tetragonal ordered Ge0.9Si0.1 (space group I-4m2, No. 119)
functional: PET-MAD-S 1.6 (machine-learned potential)
remark: without LO-TO splitting
highest zone-center phonon frequency: 383 cm-1

trigonal Mo3TiSe3Te5 (space group P3m1, No. 156), +3% biaxial strain parallel to (0001), zero out-of-plane strain
functional: optB88-vdW
density of states within about 0.4 eV of the Fermi level: 0.273 states/eV per atom

cubic HfPbO3 (space group Pm-3m, No. 221)
functional: AM05
remark: without LO-TO splitting
highest zone-center phonon frequency: 571 cm-1

tetragonal ordered Cd0.8Hg0.2Se (space group I-4m2, No. 119), (100) plane strained biaxially by +2%
functional: Stillinger-Weber (force field)
energy relative to the unstrained cell: 7.036 meV/atom
mean in-plane stress, positive in tension: 1.994 GPa

rhombohedral ZnLi2 (space group R3m, No. 160)
functional: PW91
density of states within about 0.2 eV of the Fermi level: 0.402 states/eV per atom
mean Fermi velocity: 8.068 10⁵ m/s

La2Pd2Pb (space group P4/mbm)
functional: PET-MAD-S 1.6 (machine-learned potential)
formation energy: -0.90 eV/atom

RbH (space group P63/mmc)
functional: GGA-PBE
volume: 33.0 Å³/atom
lab value: RbH (Fm-3m): volume 27.35 Å³/atom (298 K, diffraction)

rock-salt PbTe, +2% biaxial strain parallel to (001), zero out-of-plane strain
functional: WC
energy relative to the unstrained cell: 10.18 meV/atom
mean in-plane stress, positive in tension: 2.314 GPa